| Crystal | Space group | Case | lab value | Theory | Volume [Å³/atom] |
|---|---|---|---|---|---|
| cubic LaPb₃ | Pm-3m | - | volume = 30.16 Å³/atom (diffraction) | MACE-MPA-0 (machine-learned potential) | 30.5 |
| tetragonal In₅P₃Bi₂ | I-4m2 | - | - | PBEsol | 29.9 |
| Mg6LuSc | P-6m2 | - | - | PET-OMAD-S (machine-learned potential) | 22.9 |
| rhombohedral MgGeSSe | R3m | - | - | PET-OMat-S (machine-learned potential) | 20.8 |
| monoclinic In₃Ga₂AlSb₆ | Cm | - | - | PET-MAD-S 1.6 (machine-learned potential) | 32.0 |
| rhombohedral Nb₂W₂Mo₃ | R3m | - | - | PET-OMat-S (machine-learned potential) | 17.1 |
| monoclinic Al₄PAsSb₂ | Cm | -1% biaxial strain in the (100) plane | - | MACE-MPA-0+D3(BJ) (machine-learned potential) | 24.4 |
| orthorhombic Ba₃HfSn₂O₉ | Cmmm | - | - | r²SCAN | 14.2 |
| tetragonal In₂AlSb₃ | I-4m2 | -0.5% biaxial strain in the (001) plane | - | r²SCAN | 33.0 |
| K2RbScCl6 | Fm-3m | - | - | PBEsol | 32.8 |
| rhombohedral Ga₇PSb₆ | R3m | - | - | PBE | 28.6 |
| LiBi | P4/mmm | - | - | PET-MAD-S 1.6 (machine-learned potential) | 23.8 |
| cubic In₃Te₄ | Fd-3m | - | - | LDA | 33.0 |
| monoclinic Ga₆AlInP₈ | Pm | - | - | PBE | 21.5 |
| tetragonal MgZnO₂ | I-42d | - | - | PBE | 12.3 |
| tetragonal Zn₂SSe | P-4m2 | - | - | PET-OMAD-S (machine-learned potential) | 20.7 |